When Pb2SbVO6 (Pmm2) is calculated with SCAN (remark: doubtful: it includes the strain energy of another functional's geometry), the formation energy is -1.7 eV/atom. When matlockite (PbFCl) (P4/nmm) is calculated with SCAN, the electron effective mass is 0.44 m_e. We ran MACE-MPA-0 (machine-learned potential) on ScP2 (P6/mmm, #191) and found that its formation energy is -0.5 eV/atom. We ran DFT-PBEsol on InF3 (Pm-3m, #221) and found that its calculated band gap is 3.7 eV. As measured, InF3 (R-3c) has a band gap of 8.2 eV. When GeSi5 (P3m1) (+2% biaxial strain in the (0001) plane, other dimensions held) is calculated with GFN1-xTB (tight binding), the hole mass (harmonic mean over directions) is 0.342 m_e, the energy relative to the unstrained cell is 10.26 meV/atom and the mean in-plane stress, positive in tension is 3.442 GPa. When ordered Cd0.25Hg0.75S0.25Te0.75 (Pmm2, #25) (+2.25% uniaxial deformation along [100]) is calculated with DFT-PBE, the energy relative to the unstrained cell is 1.879 meV/atom and the uniaxial stress, positive in tension is 0.759 GPa. When Cu2AgAl (P2/m, #10) is calculated with EAM (force field) (remark: without LO-TO splitting), the highest zone-center phonon is 300 cm-1. We ran DFT-PBEsol on Ni2FeMn (Imm2, #44) and found that its calculated band gap is 0.0 eV. When SnAl2MgO6 (R32, #155) is calculated with HSEsol, the calculated band gap is 3.2 eV. When AlBN2 (Pmm2, #25) (pressurized to 4.5 GPa) is calculated with rev-vdW-DF2, the electron effective mass is 0.44 m_e. When 4H-ZnS (P63mc, #186) (P63mc before relaxation) is calculated with DFT (r2SCAN), the calculated smallest direct gap is 2.770 eV. In the lab, ZnS (P63mc) shows a band gap of 3.85 eV (4H). We ran DFT-PBE on zinc-blende Si0.5Ge0.5 (-0.5% biaxial strain parallel to (001)) (remark: without LO-TO splitting) and found that its highest zone-center phonon is 400 cm-1. In experiments on Si0.5Ge0.5 (diamond-type random alloy, Fd-3m), the highest zone-centre phonon is 490 cm⁻¹ (film, 300 K, Raman scattering). When WMo7N8 (P2/m) is calculated with SevenNet-0 (machine-learned potential), the formation energy is -0.4 eV/atom. We ran PBE+D3 on Al3P2Sb (P3m1, #156) and found that its formation energy is -0.4 eV/atom. We ran GW (G0W0 from PBE) on SnSSe (P21/m, #11) and found that its calculated band gap is 1.2 eV. As measured, SnSSe (alloy, P-3m1) has a band gap of 1.59 eV (nanostructure, diffuse reflectance). When Sc3Y2N5 (C2/m, #12) is calculated with PET-MAD-S 1.6+D3(BJ) (machine-learned potential), the volume is 13 Å³/atom.